DFT results

A two-dimensional (2D) nanosheet of alpha-platinum(IV) oxide (P$\bar{3}$m1) (4-layer) was studied in rev-vdW-DF2, where its theoretical band gap equals 1.33 eV. When PtO2 (P-3m1) is measured, the band gap is 1.8 eV (nanostructure, quoted from Jin et al.).

Within DFT-PBE, WCrPN (P3m1) (remark: doubtful) is found to have a theoretical band gap of 0.00 eV.

a theta-Al$_2$Cu(100) slab (8.9 Å thick layer) was studied in PW91, where its theoretical band gap equals 0.00 eV. Experimentally, bulk Al2Cu (Al2Cu type, I4/mcm) has a band gap of 0 eV (a metal, no gap).

Within DFT (LDA), a (100)-oriented surface of CaPd$_2$Ge$_2$ (calcium palladium germanide) (I4/mmm) (4.3 Å thick layer) is found to have a theoretical band gap of 0.00 eV. Experimentally, bulk CaPd2Ge2 (I4/mmm) has a band gap of 0 eV (a metal, no gap).

Bi2Te3 (R-3m) was studied in PBE0@PBE, where its theoretical band gap equals 0.97 eV. As measured, it has a band gap of 0.15 eV (rhombohedral tetradymite, spectroscopy).

Within DFT-PBEsol, intermetallic MnFePt (P3m1) is found to have a theoretical band gap of 0.00 eV.

Sr$_2$ZrTiO$_6$ (strontium zirconium titanium oxide) (I4/m) was studied in r2SCANh, where its theoretical band gap equals 4.12 eV.

Within PBE0@PBE, rock-salt BaS (Fm-3m) is found to have a theoretical band gap of 3.71 eV. Experimentally, BaS (Fm-3m) has a band gap of 3.78 eV (rock salt, indirect).

K$_3$AuGe$_4$ (potassium gold germanide) (Pmmn) was studied in optB88-vdW, where its theoretical band gap equals 0.77 eV.

Within PBE+D3(BJ), CuBr$_2$ (cupric bromide) (C2/m) is found to have a theoretical band gap of 0.00 eV.

a rhombohedral antimony(0001) slab (7.4 Å thick layer) was studied in WC, where its theoretical band gap equals 0.00 eV. When bulk Sb (amorphous) is measured, the band gap is 0.1 eV.

Sn2ZnO3 (P21/m) was studied in HSE06@PBE, where its theoretical band gap equals 1.26 eV.